[hybrid DFT (HSE06)] cubic Hf3N4 (hafnium nitride) (Fd-3m): calculated smallest valence-to-conduction band gap at the same k-point = 2.083 eV; vs experiment: Hf3N4 (cubic (c-Hf3N4), I-43d): band gap 1.8 eV
[DFT (PBEsol)] CdFeSTe (Pmmm): ΔE_f = 0.02 eV atom⁻¹
[PBE0@PBE] tetragonal Na2TaNbO6 (sodium tantalum niobium oxide) (P4/mmm): calculated smallest valence-to-conduction band gap at the same k-point = 4.642 eV
[SevenNet-l3i5 (machine-learned potential)] Cr2SSe (P4mm) (remark: doubtful: it includes the strain energy of another functional's geometry): ΔE_f = -0.38 eV atom⁻¹
[PET-OMat-S (machine-learned potential)] orthorhombic Ga2AlP3 (gallium aluminum phosphide) (Imm2): atomic volume = 20.9 Å^3/atom
[DFT (PBE)] orthorhombic TiVGe2 (titanium vanadium germanide) (Pmmm), at 3 GPa: atomic volume = 15.0 Å^3/atom
[rVV10] trigonal SnPtSe4 (tin platinum selenide) (P-3m1), +0.75% biaxial strain parallel to (0001): a = 3.911 Å, c = 11.00 Å, calculated density = 7.175 g/cm^3, mean NN distance = 2.687 Å, shortest center-to-vertex distance in the Sn coordination polyhedron = 2.782 Å, longest Sn–X distance (X = first-shell neighbor) = 2.782 Å
[DFT (PBEsol)] 2H delafossite CuAlO2 (remark: without LO-TO splitting): top zone-centre optical mode = 835 cm^-1; vs experiment: CuAlO2 (rhombohedral delafossite, R-3m): highest zone-centre phonon 767.2 cm⁻¹ (Raman spectroscopy)
[DFT (PBE)] alpha-Ta2C (P-3m1): N(E) within ~0.2 eV of E_F = 0.239 states/eV per atom, unscreened plasma energy averaged over polarisation directions = 3.551 eV, bare in-plane plasma frequency ω_p,ab = 3.409 eV, Drude ħω_p (c-axis component) = 3.819 eV, directionally averaged resistivity–mean free path product = 23.03 10⁻¹⁶ Ω m², product of resistivity and electron mean free path in the ab plane = 24.98 10⁻¹⁶ Ω m²
[rigid-ion Morse (force field)] tetragonal ZrSi3O8 (P-4m2), +3% biaxial strain parallel to (001): atomic volume = 20.8 Å^3/atom
[PBE+D3(BJ)] hexagonal NbMoS4 (niobium molybdenum sulfide) (P-6m2), -0.75% strain applied along the [11-20] axis: average transverse strain = 0.144 %
[DFT (PBEsol)] trigonal ordered Si0.5Ge0.5 (P3m1): atomic volume = 21.3 Å^3/atom